thallium monofluoride-I; rev-vdW-DF2; average volume per atom: 21.5 Å³/atom [expt.: volume 21.91 Å³/atom (diffraction)]
Ga4 P1 Sb3 (Cm); DFT (PBEsol); average volume per atom: 26.2 Å³/atom
Si2 Ti1 Zr1 (Pmn2_1); r2SCAN meta-GGA; average volume per atom: 16.2 Å³/atom
Hf1 Se10 Zr4 (R-3m); DFT (PBEsol); average volume per atom: 21.2 Å³/atom
Ge2 N4 Si1 (I-42d); DFT (PBE); average volume per atom: 11.0 Å³/atom
N1 O1 Ta1 (C2/m); DFT (PBE); average volume per atom: 13.8 Å³/atom [expt.: volume 13.51 Å³/atom (diffraction)]
Mg2SnGeO6 (R3); PBE+D3(BJ); average volume per atom: 10.8 Å³/atom
beta-diplatinum silicide; DFT (PBEsol); average volume per atom: 14.3 Å³/atom [expt.: Pt2Si (I4/mmm): volume 15.49 Å³/atom (diffraction)]
Co2Ni2PtCuAl6 (Pmm2); PET-OMat-S (machine-learned potential); average volume per atom: 12.6 Å³/atom
α-elemental chromium; MACE-MPA-0 (machine-learned potential); average volume per atom: 11.8 Å³/atom [expt.: volume 11.99 Å³/atom (diffraction)]
Co1 Fe5 (Cmmm); MEAM (force field); average volume per atom: 11.6 Å³/atom
Sn2SbBr (R-3m); DFT (PBE); average volume per atom: 32.3 Å³/atom
As8 Fe3 Ni1 (P2/m); PET-OMat-S (machine-learned potential); average volume per atom: 15.5 Å³/atom
black arsenic; PBE+D3(BJ); average volume per atom: 21.7 Å³/atom [expt.: volume 22.43 Å³/atom (diffraction)]
Ge1 O4 Si1 (Cmmm); DFT (PBE); average volume per atom: 8.9 Å³/atom
tantalum heminitride (P-31m); r2SCAN meta-GGA; average volume per atom: 13.3 Å³/atom
LaRu2P2 (I4/mmm); PET-MAD-S 1.6 (machine-learned potential); average volume per atom: 18.1 Å³/atom
Pb1 Sb2 Sn1 (P-6m2); DFT-LDA; average volume per atom: 34.9 Å³/atom
Al4 N6 Sc1 Y1 (Pm); PET-MAD-S 1.6+D3(BJ) (machine-learned potential); average volume per atom: 10.0 Å³/atom
Cd1 Mg1 O6 Ti2 (R3); MACE-MPA-0 (machine-learned potential); average volume per atom: 11.3 Å³/atom
Ag1 Au1 Pt3 (P-1); EAM (force field); average volume per atom: 15.4 Å³/atom
As1 Au1 Cl1 In1 (Pmn2_1); DFT (PBE); average volume per atom: 24.6 Å³/atom
C2 Mo1 N4 Ta4 W1 (Cm); PET-MAD-S 1.6 (machine-learned potential); average volume per atom: 11.4 Å³/atom
As1 In3 Sb2 (P3m1); PET-MAD-S 1.6 (machine-learned potential); average volume per atom: 32.7 Å³/atom
Ca1 Cl6 Mg2 (C2/m); r²SCAN+D3(BJ); average volume per atom: 23.7 Å³/atom
La1 Zn5 (P6/mmm); SevenNet-l3i5 (machine-learned potential); average volume per atom: 18.5 Å³/atom [expt.: volume 18.36 Å³/atom (296 K, diffraction)]
Ag2 Mg1 Pb1 Pt2 (Imm2); MACE-MPA-0 (machine-learned potential); average volume per atom: 19.6 Å³/atom
Mg1 S1 Se1 Zn1 (P3m1); DFT (PBE); average volume per atom: 23.4 Å³/atom
manganese monogermanide (P2_13); PET-OMat-S (machine-learned potential); average volume per atom: 13.7 Å³/atom
O4 Pb1 Sn3 (Pmm2); PBE+D3(BJ); average volume per atom: 18.2 Å³/atom
Nb1 W1 (Pm-3m); r2SCAN meta-GGA; average volume per atom: 16.8 Å³/atom
hcp Sr (P63/mmc); r2SCAN meta-GGA; average volume per atom: 57.0 Å³/atom [expt.: Sr (Fm-3m): volume 56.32 Å³/atom (diffraction)]